| Compound | Symmetry | Method | Remark | Cell volume per atom [Å3/atom] | experiment |
|---|---|---|---|---|---|
| Si2Y | P6/mmm | r²SCAN0 | - | 18.8 | volume = 17.71 Å³/atom (diffraction) |
| ferroelectric LiTaO3 | R3c | B3LYP | - | 10.8 | volume = 10.57 Å³/atom (293 K, diffraction) |
| GeK4P4S12 | C2/c | r²SCAN+D4 | - | 25.7 | volume = 25.91 Å³/atom (293 K, diffraction) |
| F3Sb | Ama2 | r²SCAN+D4 | - | 15.9 | volume = 16.76 Å³/atom (diffraction) |
| SrB6 | Pm-3m | r²SCANh | - | 10.5 | - |
| HoMnO3 | P6_3cm | rVV10 | - | 12.6 | volume = 12.43 Å³/atom (diffraction) |
| gillespite (BaFeO10Si4) | - | r2SCAN | - | 14.4 | volume = 14.19 Å³/atom (diffraction) |
| BBr3O7Pb7 | C2/c | revTPSS | - | 21.5 | volume = 21.17 Å³/atom (293 K, diffraction) |
| MnP-type CoP | - | LAK | - | 11.7 | volume = 11.66 Å³/atom (diffraction) |
| O3Rh2 | R-3c | rev-vdW-DF2 | - | 10.7 | - |
| BaCu2GeS4 | P3_121 | r2SCAN | - | 21.8 | BaCu2GeS4 (P31): volume = 21.65 Å³/atom (diffraction) |
| As2Na2OTi2 | I4/mmm | r²SCANh | - | 17.9 | - |
| H3InO3 | R-3 | PBEsol | - | 8.8 | - |
| Hg7InS6Cl5 | P-1 | vdW-DF3-opt2 | - | 25.5 | volume = 25.02 Å³/atom (293 K, diffraction) |
| isoferroplatinum (FePt3) | - | HSEsol | - | 14.4 | volume = 14.42 Å³/atom (diffraction) |
| BaIn2La2S7 | Pbam | revTPSS | - | 24.5 | - |
| melonite (NiTe2) | - | r2SCAN | - | 23.4 | volume = 22.94 Å³/atom (diffraction) |
| Ag8GeS6 | Pna2_1 | LDA | it relaxed far from the starting structure | 18.4 | volume = 19.99 Å³/atom (diffraction) |
| Ba3Se9Ta2 | P2_1/c | optB88-vdW | - | 28.8 | volume = 28.37 Å³/atom (273 K, diffraction) |
| La3S4 | I-43d | rev-vdW-DF2 | - | 23.4 | volume = 23.52 Å³/atom (diffraction) |
| CdSiO3 | P21/c | revPBE | - | 13.7 | volume = 12.62 Å³/atom (293 K, diffraction) |
| SSiZr | P4/nmm | LAK | - | 17.6 | volume = 16.95 Å³/atom (diffraction) |
| Ru2Si3 | Pbcn | OFR2 | - | 13.7 | volume = 13.45 Å³/atom (diffraction) |
| orthorhombic LaScO3 | Pnma | r²SCAN+D3 | - | 13.2 | volume = 13.31 Å³/atom (diffraction) |